Crystal; Symmetry; Case; Method; Remark; Result; measured
(131)-oriented MgHf5N6 surface; C2/m; slab: large; DFT (r2SCAN); -; energy of hydrogen adsorption with the regularized-restored SCAN (r²SCAN) functional -0.69 eV; -
copper(I) dicyanamide; Cmcm; -; r²SCAN+rVV10, harmonic; -; "r2SCAN-calculated lowest optical vibrational frequency at Γ (minus sign for imaginary modes) 14 cm-1; r2SCAN wavenumber of the highest optical mode at Γ excluding the non-analytical term 2397 cm-1; DFT (r2SCAN) frequency of the lowest-lying period-doubling lattice mode (imaginary taken as negative) 6 cm-1; r²SCAN minimum phonon frequency (negative if imaginary, otherwise set to 0) 0 cm-1; r²SCAN maximum phonon frequency ω_max 2397 cm-1; average phonon frequency (r2SCAN) 613 cm-1"; highest zone-centre phonon 2294 cm⁻¹ (powder, Raman and infrared spectroscopy)
(0001)-oriented CaZnGe surface; P6_3/mmc; -; DFT (r2SCAN); -; surface energy per unit area 0.97 J/m2; -
Bi3InSi6O18; P3; -; r²SCANh; -; V/N 13.4 A^3/atom; -
RbMg(CO3)F; P-62m; -; DFT (r2SCAN); -; calculated energy gap 5.58 eV; -
(110)-oriented tetragonal spinel copper manganite surface; -; -; DFT (r2SCAN); -; ionisation energy 4.99 eV; -
Ca4CoO6; R-3c; -; hybrid DFT (HSE06); -; calculated direct band gap 3.04 eV; -
Ca4Mg3H14; P-62m; -; a fit to the RPA's screening (on r²SCAN's bands); -; inverse screening length μ 1.23 Å⁻¹; -
Pd5Cu2Sb; I4/mmm; -; DFT (r2SCAN); -; enthalpy of formation -0.27 eV/atom; -
(103)-oriented TaIr5Al4 surface; P4/mmm; -; r²SCAN+rVV10; -; work function Φ 4.67 eV; -
(11-1)-oriented Rb2SiS3 surface; C2/m; -; DFT (r2SCAN); -; ionisation energy 4.51 eV; -
Zr4CoPd; I422; -; DFT (r2SCAN); -; "max. atomic moment 0.97 Bohr magnetons; μ_0M_s 0.00 T; absolute spin polarisation at the Fermi level 0.00 %; magnetic energy difference ΔE = E_other − E_FM (lowest-energy other order) -18 meV per magnetic atom"; -
(100)-oriented V4W5Mo2 surface; C2/m; slab: large; BEEF-vdW, on RPBE's structures; -; "ΔE_H2O* (BEEF-vdW) -0.77 eV; ΔE_NH3* (BEEF-vdW) -0.91 eV; BEEF-vdW adsorption energy of H2O relative to that of NH3 0.144 eV"; -
BaCu2As2; I4/mmm; -; DFT (r2SCAN); -; enthalpy of formation -0.61 eV/atom; -
Sr2La2O5; Cmce; neutral oxygen vacancy, oxygen chemical potential at its upper limit; DFT (r2SCAN); -; defect formation enthalpy ΔH_f 6.55 eV; -
Gd8Al7SbO24; P-1; -; DFT (r2SCAN); the magnetic order is undecided; total magnetic moment per atom 0.00 μB/atom; -